How well do first-principles methods describe CsCeP2S6 (P21/c)?

### Volume
| source | value | notes |
|---|---|---|
| lab | 26.08 Å³/atom | 298 K, diffraction |
| r²SCAN+rVV10 | 25.91 Å³/atom | calculated |